First-principles data

1. MgZnTe2 (P-4m2): r²SCAN lattice thermal conductivity (κ$_{xx}$ + κ$_{yy}$ + κ$_{zz}$)/3 at 300 K 12.60 W m-1 K-1, κ$_L$ (⊥ c, 300 K) 13.12 W m-1 K-1, κ$_L$ along the c axis at 300 K 11.57 W m-1 K-1, direction-averaged lattice contribution to the thermal conductivity at 300 K with every element isotopically pure 13.12 W m-1 K-1
2. B19 MoIr (Pmma), -1% uniaxial strain along [001]: r²SCAN electronic DOS in a window of about ±0.2 eV centered on the Fermi energy 0.647 states/eV per atom, mean carrier speed at the Fermi energy 6.002 10⁵ m/s, energy difference ΔE with respect to the unstrained lattice 2.405 meV per atom, stress along the uniaxial loading direction (positive for tension) -5.124 GPa
3. Ag$_4$Au$_2$TaNbS$_8$ (P$\bar{4}$m2), (001) in-plane biaxial strain of -2%: SevenNet-0+D3(BJ) (machine-learned potential) (remark: without LO-TO splitting) highest Γ-point phonon frequency 360 cm⁻¹
4. LaRu$_2$Sb$_2$ (I4/mmm): GGA-PBEsol ρλ perpendicular to the c-axis 27.82 10⁻¹⁶ Ω m², out-of-plane (c-axis) ρλ product 11.20 10⁻¹⁶ Ω m², ν$_{VRH}$ 0.305, longitudinal wave speed c$_L$ in a polycrystal 4.649 km/s, shear sound speed (polycrystalline) 2.464 km/s, Θ$_D$ (elastic) 295.2 K
5. MgCdSi2Sb4 (I-4): PET-MAD-S 1.6 (machine-learned potential) mean atomic volume 30.1 Å3/atom
6. Hg$_2$ZnSSe$_2$ (Cm): r²SCAN mean atomic volume 25.8 Å3/atom
7. MgLaPdSi2 (F222): WC mean atomic volume 19.1 Å3/atom
8. tetragonal SrHfO3 (I4/mcm), +0.75% biaxial strain in the (110) plane: LC-ωPBE theoretical energy gap 11.17 eV; vs measured: unstrained SrHfO3 (cubic perovskite, Pm-3m): band gap 6.1 eV
9. copper dialuminide (Cmmm): r²SCAN room-temperature resistivity 5.4 μΩ-cm; vs measured: CuAl2 (I4/mcm): resistivity 6.5 μΩ cm (295 K)
10. Ba$_2$Sr$_2$AsBiO (Imm2): GGA-PBEsol electron effective mass 0.19 m_e
11. CaMgS$_2$ (Cmcm): GGA-PBEsol (remark: without LO-TO splitting) highest Γ-point phonon frequency 375 cm⁻¹
12. RbScO$_2$ (I$\bar{4}$2d): HSE mean atomic volume 19.3 Å3/atom; vs measured: RbScO2 (P63/mmc): volume 14.63 Å³/atom (diffraction)
13. ZrV$_2$C (Cmcm): r²SCAN E$_{form}$ -0.39 eV/atom
14. CaZrP$_2$O$_8$ (P$\bar{3}$m1): SevenNet-0 (machine-learned potential) bulk modulus B 67 GPa
15. BaSrZn$_2$ (P4/mmm): rMS-RPBEl electronic DOS in a window of about ±0.2 eV centered on the Fermi energy 0.715 states/eV per atom, mean carrier speed at the Fermi energy 4.664 10⁵ m/s
16. Mg$_3$Cd$_3$S$_4$Te$_2$ (P3m1): HISS mean atomic volume 27.1 Å3/atom